Calculated properties

| crystal | symmetry | system | functional | result | measured |
|---|---|---|---|---|---|
| SrZrTeO6 | No. 149 | - | r2SCAN | onset of strong absorption (10 per μm) 4.614 eV; reflectance at 589 nm 9.959 %; refractive index at 589 nm 1.922; extinction coefficient at 589 nm 0.000; refractive index at 193 nm 2.154; extinction coefficient at 193 nm 0.416 | - |
| scandium niobate | No. 65 | uniaxial [100] strain of +1.6% | SevenNet-l3i5 (machine-learned potential) | volume 12.4 Å³/atom | - |
| B-tantala | No. 15 | (100)-plane biaxial strain: -2% | HSE06 | computed smallest direct gap 4.798 eV; energy relative to the unstrained cell 9.823 meV/atom; mean in-plane stress, positive in tension -6.360 GPa | unstrained Ta2O5 (Amm2): band gap 4.0 eV (powder, diffuse reflectance) |
| Mg4PdZn2 | No. 166 | lattice parameters set to Mg4PdAu2 values | r2SCAN | density of states within about 0.2 eV of the Fermi level 0.299 states/eV per atom | - |
| MnCoLiAu6 | No. 8 | - | r2SCAN+rVV10 | magnetic moment 0.73 μB/atom | - |
| SrPb2Te3 | P-3m1 | - | r2SCAN | electron effective mass 0.20 m_e | - |
| BaCaRh4In2 | No. 10 | (001)-plane biaxial strain: +2.4% | r2SCAN | lattice constant a 6.090 Å; lattice constant b 4.728 Å; lattice constant c 7.320 Å; density 6.781 g/cm³; mean distance to the nearest neighbour 2.706 Å; shortest distance from In to its first shell of neighbours 2.666 Å | - |
| TiCuB | No. 160 | - | PBEsol | computed band gap 0.00 eV | - |
| RuIr8 | I4/mmm | - | vdW-DF3-opt2 | density of states within about 0.2 eV of the Fermi level 0.854 states/eV per atom | - |
| Fe6CoSi | No. 123 | - | PBEsol | magnetic moment 1.75 μB/atom | - |
| V4Cr | No. 166 | - | SCAN | computed band gap 0.00 eV | - |
| MgZrCuRh | P-42m | - | LDA | computed band gap 0.00 eV | - |